Experimentally, unstrained BAs (zinc blende, F-43m) has a highest zone-centre phonon of 698 cm⁻¹ (single crystal, 294 K, Raman spectroscopy). According to r2SCAN, cubic BAs (space group F-43m) (+1.6% uniaxial strain along [110], other dimensions held) (remark: without LO-TO splitting) has a highest Γ-point phonon frequency of 696 1/cm.
As measured, unstrained Mg2Si (Fm-3m) has a highest zone-centre phonon of 266.9 cm⁻¹ (300 K, infrared-active TO mode). According to PBEsol, cubic Mg2Si (dimagnesium silicide) (space group Fm-3m) ((001) in-plane biaxial strain of +1%) (remark: without LO-TO splitting) has a highest Γ-point phonon frequency of 274 1/cm.
At the SevenNet-0+D3(BJ) (machine-learned potential) level, RhAlBr6 (space group C2) (on the lattice of RhAlCl6) (remark: without LO-TO splitting) shows a highest Γ-point phonon frequency of 314 1/cm.
According to MACE-MPA-0+D3(BJ) (machine-learned potential), tetragonal Li2 Mg1 O2 Se2 Sr2 (space group I4/mmm) (remark: without LO-TO splitting) has a highest Γ-point phonon frequency of 576 1/cm.
At the r2SCAN level, triclinic Ge1 O4 Si1 (space group P1) (under an applied pressure of 2 GPa) (remark: without LO-TO splitting) shows a highest Γ-point phonon frequency of 1118 1/cm.
According to PBEsol, LaNiBi (space group F-43m) (remark: without LO-TO splitting) has a highest Γ-point phonon frequency of 143 1/cm.
According to PBEsol, orthorhombic Ag1 Cu3 La2 (space group Pmm2) (remark: without LO-TO splitting) has a highest Γ-point phonon frequency of 189 1/cm.
According to PET-OMAD-S (machine-learned potential), Mo5Nb3 (space group P4/mmm) (remark: without LO-TO splitting) has a highest Γ-point phonon frequency of 254 1/cm.